Computed values

Within HSE06+D3, Sm2O2Se [P-3m1] (remark: 4f levels left out) is found to have a theoretical Eg^dir of 3.60 eV.
orthorhombic Sc3CoC4 [Immm] was studied in r2SCAN+rVV10, with independent particles, where its optical constant k of the film at 248 nm equals 1.73 and its 248 nm refractive index (RI) of the film equals 2.25.
The (100) surface of Ba2NiWO6 [Fm-3m] was studied in r²SCAN, where its γ_surf equals 1.24 J m⁻².
PrLuO3 perovskite was studied in r²SCAN, where its calculated density equals 8.37 g cm⁻³ and its energy relative to the most stable decomposition products equals -2 meV per atom.
Within r²SCAN, the (111) surface plane of orthorhombic CuPtO2 [Pmna] is found to have a VBM depth below vacuum of 5.59 eV.
MgMoO4 [P-1] (no spin) was studied in r²SCAN, where its theoretical electronic band gap equals 2.95 eV. In the lab, MgMoO4 (C2/m) shows a band gap of 4.97 eV (single crystal, optical absorption edge).
Within r²SCAN, the (100) surface plane of monoclinic Cd2TeO5 [C2/c] is found to have a γ_surf of 0.85 J m⁻².
Within r2SCAN+rVV10, tetragonal Ba5Bi2O2 [P4/mmm] is found to have a V/N of 33.9 Å³/atom.
Within r²SCAN, UNi2Sn2 [I4/mmm] is found to have a heat of formation of -0.24 eV/atom.
tetragonal SrPd2Ga2 [P4/nmm] was studied in isotropic Eliashberg theory in r2SCAN, where its isotropic Eliashberg Tc equals 1.3 K.
B-phase vanadium(IV) oxide was studied in r²SCAN, where its Js equals 0.34 T, its absolute spin polarisation at the Fermi level equals 100 % and its energy of the lowest non-ferromagnetic order relative to the ferromagnetic state equals 10 meV per magnetic atom.
Within r²SCAN, the (010) surface plane of orthorhombic HfTi2C [Cmmm] is found to have a γ_surf of 2.01 J m⁻².
BaMgSbF [P4/nmm] was studied in Boltzmann equation in r2SCAN, where its wave-like tunneling fraction of the lattice thermal conductivity at room temperature from the Boltzmann transport equation with r2SCAN equals 2.68 %, its ratio of κL in the most conductive direction to that in the least conductive at room temperature (Boltzmann transport, r²SCAN) equals 1.73, its lowest directional κL at room temperature (r2SCAN, phonon BTE) equals 2.49 W/(m·K), its average frequency-normalised phonon linewidth at room temperature (Boltzmann transport, r2SCAN) equals 1.92 % and its isotropic average of the lattice thermal conductivity at room temperature at the r2SCAN level equals 3.7 W/(m·K).
Within r2SCAN, for the best-conducting or the mean polarisation, orthorhombic Nb3Mo2Ru [Cmmm] (remark: above a zero of ε1 at 1.02 eV that is too damped to count) is found to have an energy ħω_pl of the lowest plasma resonance (highest-conductivity or mean polarisation) of 10.82 eV.
monoclinic Cu2ZnSnTeSe3 [Cm] was studied in r²SCAN, where its heat of formation equals -0.41 eV/atom.
rhombohedral Cs3Cu3P2 [R-3m] was studied in r²SCAN, where its V/N equals 28.9 Å³/atom.
tetragonal AgCu2SbS4 [I-42m] was studied in HSE, where its theoretical electronic band gap equals 0.72 eV.
Within r²SCAN, monoclinic Nd2C2S [C2/c] is found to have a phonon mean-free-path at a normalised accumulated thermal conductivity of 0.5 at room temperature (Peierls–Boltzmann equation, r²SCAN) of 40.2 nm and a Γ_4ph/Γ_total of heat-carrying phonons at room temperature (r2SCAN, BTE) of 21.3 %.
orthorhombic ScPt2Si [Pnma] was studied in r²SCAN, where its calculated density equals 12.00 g cm⁻³, its energy relative to the most stable decomposition products equals 15 meV per atom, its crystal binding energy relative to isolated atoms equals 6.21 eV/atom and its N(EF) equals 0.34 per eV per atom.
Within r²SCAN, Sc5WRu6 [Cmmm] is found to have a calculated density of 8.79 g cm⁻³, an energy relative to the most stable decomposition products of -14 meV per atom, a crystal binding energy relative to isolated atoms of 6.05 eV/atom and a N(EF) of 0.42 per eV per atom.
cubic Zn4OS3 [P-43m] (temperature: 300, carriers: holes, doping: 19) was studied in r²SCAN, where its AMSET hole mobility along the second-best axis at room temperature equals 25 cm2/V·s, its polar optical phonon (POP) fraction of intrinsic hole scattering at room temperature equals 85 %, its polar optical phonon scattering rate of holes in the pure crystal at room temperature equals 62.6 per ps, its AMSET carrier mobility at a p-type doping level of 10¹⁹ cm⁻³ and T = 300 K equals 20 cm2/V·s, its AMSET electrical conductivity at room temperature for a hole concentration of 10¹⁹ cm⁻³ equals 33 S/cm and its peak thermoelectric power factor (PF) for holes along the most favorable axis calculated with AMSET at room temperature equals 29.3 μW/(cm K²).
Within r²SCAN, monoclinic RhGa2Si2 [C2/m] is found to have a blueshift of the highest-frequency Raman-active mode under 1% linear compression of 22.2 1/cm.
The (11-23) surface of Gd3InO6 [R-3] was studied in r²SCAN, where its γ_surf equals 1.24 J m⁻².
Within r²SCAN, hexagonal ZrRuSi [P-62m] is found to have a charge-current spin polarization Pj (majority spin positive) of 0.00 %, an ωp,min over all directions of 2.12 eV, a plasma frequency maximized over polarization directions of 6.36 eV, a resistivity × mean free path (ρλ) of 15.3 10⁻¹⁶ Ω m², a ρ0λ along the optimal transport axis of 6.7 10⁻¹⁶ Ω m² and a highest ρλ among the transport axes of 42.5 10⁻¹⁶ Ω m².